Compound; Space group; Case; Method; Remark; Result; measured
LuYO3; No. 156; -; DFT (PBE); -; volume 13.4 Å3/atom; -
MoReS4; -; sheet, -3% biaxial strain in its plane; MACE-MPA-0 (machine-learned potential); -; "E(ε) − E(0) 35.51 meV/atom; mean normal membrane stress (tension positive) -6.515 N/m"; -
Hf3Bi; No. 194; -; DFT (PBEsol); -; theoretical energy band gap 0.00 eV; -
NaCl-type silver chloride; -; -; r2SCAN+D3(BJ); -; volume 20.8 Å3/atom; volume = 21.33 Å³/atom (diffraction)
antifluorite lithium sulfide; -; +2.4% biaxial strain in the (110) plane; DFT (PBE); -; "D_calc 1.586 g cm⁻³; mean NN distance 2.477 Å; minimum distance from Li to its nearest neighbors 2.477 Å; longest Li bond length in the first coordination shell 2.523 Å; strain perpendicular to the (110) plane -1.006 %"; unstrained Li2S (fluorite, Fm-3m): density = 1.63 g/cm³ (X-ray)
ordered AlP0.5As0.5; No. 166; -; DFT (PBEsol); -; lowest zone-center optical phonon frequency (negative if imaginary) 138.6 cm⁻¹; -
ScPb2BiO6; No. 38; -; SevenNet-0 (machine-learned potential); -; formation energy -1.61 eV atom⁻¹; -
TaW3S2Se6; No. 6; -0.75% uniaxial strain along [001]; PBE+D3(BJ); -; "unit-cell edge length a 5.690 Å; unit-cell edge length b 3.282 Å; c-axis lattice parameter 12.42 Å; D_calc 9.095 g cm⁻³; mean NN distance 2.501 Å; minimum distance from S to its nearest neighbors 2.424 Å"; -
gold(I) bromide; No. 138; -1.5% uniaxial strain along [100]; PBE0@PBE; -; theoretical energy band gap 3.13 eV; -
Ba2CaOsO6; No. 225; -; WC; -; "mean density of states in a window of roughly ±0.2 eV centred on E_F 0.509 states/eV per atom; spin polarization near E_F 71.95 %; maximum site-projected spin moment 0.945 Bohr magnetons"; -
Mg2TiGeO6; No. 146; +2.4% biaxial strain in the (0001) plane; DFT (PBEsol); -; volume 10.3 Å3/atom; -
terbium arsenide; No. 225; +1% uniaxial strain along [110], other dimensions held; DFT (PBEsol); -; theoretical energy band gap 0.00 eV; -
hafnium oxide; No. 164; -; PBE+D3(BJ); -; volume 14.1 Å3/atom; HfO2 (P21/c): volume = 11.53 Å³/atom (diffraction)
CoPd; No. 187; -; DFT (r2SCAN); -; "mean density of states in a window of roughly ±0.2 eV centred on E_F 0.896 states/eV per atom; average electron speed at the Fermi level 3.723 10⁵ m/s; spin polarization near E_F -72.53 %; maximum site-projected spin moment 2.095 Bohr magnetons"; CoPd (phase not stated): ordered moment = 1.97 μB (for Co, neutron diffraction)
hexagonal potassium antimonide; -; -; DFT (PBE); -; bulk elastic modulus 12 GPa; -
bismuth sulfide; -; sheet; PBE+D3(BJ); -; mean 2D Young's modulus 70.79 N/m; -
ZrGeCl6; No. 162; -; rev-vdW-DF2; -; conduction-band effective mass 2.36 mₑ; -
zirconium silicon telluride; No. 129; -; PBE+D3(BJ); -; "D_calc 6.594 g cm⁻³; mean NN distance 2.767 Å; unit-cell edge length a 3.690 Å; c-axis lattice parameter 9.134 Å; mean bond length between the Si site and its 8 nearest neighbours 2.704 Å"; density = 6.309 g/cm³ (tetragonal, X-ray density from lattice parameters), a = 3.697 Å (tetragonal)
Mg3Be3Zn2S8; No. 12; at 8 GPa; MACE-MPA-0 (machine-learned potential); -; volume 14.5 Å3/atom; -
Al4ZrC4; P-3m1; +3% shear strain between [11-20] and [0001]; DFT (r2SCAN); -; theoretical energy band gap 0.00 eV; -
rutile niobium dioxide; -; -; DFT (PBEsol); -; mean density of states in a window of roughly ±0.2 eV centred on E_F 0.503 states/eV per atom; -
Hf2ZrVO8; Cmmm; -3.6% biaxial strain in the (001) plane, other dimensions held; vdW-DF; -; magnetization M 0.08 μB per atom; -
ScGaO3; No. 161; -1% uniaxial strain along [0001]; GW (G₀W₀@PBE); -; theoretical direct band gap 5.655 eV; -
Au2PbCO; Amm2; -; MACE-MPA-0 (machine-learned potential); doubtful: it relaxed to a cell whose proportions differ from the given one's by over 8%; formation energy 0.35 eV atom⁻¹; -
VGe3; Pm-3n; -; SevenNet-l3i5 (machine-learned potential); -; volume 16.5 Å3/atom; -
lithium niobate; No. 12; +1% uniaxial strain along [010]; PBE0@PBE; -; theoretical direct band gap 6.443 eV; unstrained LiNbO3 (R3c): smallest direct gap = 4.12 eV (optical absorption)
Ba2TiSnO6; No. 123; at 5 GPa; DFT (PBEsol); -; "unit-cell edge length a 4.021 Å; c-axis lattice parameter 8.004 Å; D_calc 6.892 g cm⁻³; mean NN distance 2.141 Å"; -
Ti2PtPdSi4; No. 6; -; r2SCAN+rVV10; -; mean density of states in a window of roughly ±0.2 eV centred on E_F 0.381 states/eV per atom; -
HfTa3C4; Pm-3m; +1% biaxial strain in the (111) plane; DFT (PBE); -; lowest zone-center optical phonon frequency (negative if imaginary) 140.3 cm⁻¹; -
SnZrS4; -; sheet; HSE06@PBE; -; theoretical energy band gap 1.20 eV; -
Au5HCl4; I4/mmm; -; r2SCAN+D3(BJ); without LO-TO splitting; highest optical phonon frequency at Γ 226 cm⁻¹; -
ordered Hf0.5Ti0.5N; No. 59; -3% biaxial strain in the (001) plane; DFT (PBE); -; volume 10.4 Å3/atom; -